DFT results

VSTe [P2/m]
functional: r²SCAN+rVV10
mean distance from the V site to its first shell of neighbours: 2.370 Å

AgGaTe2 [I-42d]
functional: DFT-HSE06
mean electron effective mass: 0.10 m_e

Ba4BiI5 [Immm]
functional: PET-OMat-S+D3(BJ) (machine-learned potential)
shear modulus (Hill average): 9.31 GPa
Young's modulus (Hill average): 23.80 GPa
Poisson's ratio (Hill average): 0.278
longitudinal speed of sound in a polycrystal: 2.514 km/s
transverse speed of sound in a polycrystal: 1.395 km/s
elastic Debye temperature: 127.0 K

AgInTe2 [I-42d], -0.5% biaxial strain in the (100) plane
functional: DFT-PBEsol
energy relative to the unstrained cell: 0.222 meV/atom
mean in-plane stress, positive in tension: -0.211 GPa

W2Ru5Ni [Amm2]
functional: DFT-HSE06
volume: 13.5 Å³/atom

LaSc2O4 [Cmcm]
functional: SevenNet-0 (machine-learned potential)
remark: without LO-TO splitting
highest zone-center phonon frequency: 461 cm-1

Ti2CoIrGe2 [Pmc21]
functional: mBEEF
computed band gap: 0.00 eV

Mg4AuCu2Al [C2/m], +2.25% shear, axes [100] and [010]
functional: DFT-PBEsol
mean distance to the nearest neighbour: 2.715 Å
shortest distance from Au to its first shell of neighbours: 2.704 Å
longest distance from Au to its first shell of neighbours: 2.777 Å

Ni3Sb [P63/mmc]
functional: MS1
volume: 12.4 Å³/atom
measured: Ni3Sb (Pmmn): volume = 13.02 Å³/atom (diffraction)

nickel trifluoride [R-3]
functional: DFT-PBEsol
net magnetic moment: 0.25 μB/atom

RuCo4Cu3 [Pmmm]
functional: DFT-PBEsol
net magnetic moment: 0.95 μB/atom

Y3In3ZrTe8 [R-3m]
functional: PET-OMAD-S (machine-learned potential)
shear modulus (Hill average): 21.93 GPa
Young's modulus (Hill average): 51.86 GPa
elastic constant C11: 57.10 GPa
elastic constant C12: 10.89 GPa
elastic constant C13: 15.80 GPa
elastic constant C33: 46.20 GPa

hexagonal cadmium telluride, +3% shear, axes [0001] and [11-20]
functional: DFT-HSE06
mean distance to the nearest neighbour: 2.837 Å
shortest distance from Te to its first shell of neighbours: 2.837 Å
longest distance from Te to its first shell of neighbours: 2.847 Å

PdAuCu2In8 [I4/mmm]
functional: DFT-PBEsol
remark: without LO-TO splitting
highest zone-center phonon frequency: 176 cm-1

Lu2Br5 [P21/m]
functional: HISS
remark: doubtful: the average over energy may be far from the value at the Fermi level itself, and can even change the other way
density of states within about 0.4 eV of the Fermi level: 0.349 states/eV per atom

Hf2FePtSb2 [I-42d], -2.4% biaxial strain parallel to (001)
functional: DFT-PBEsol
mean electron effective mass: 1.82 m_e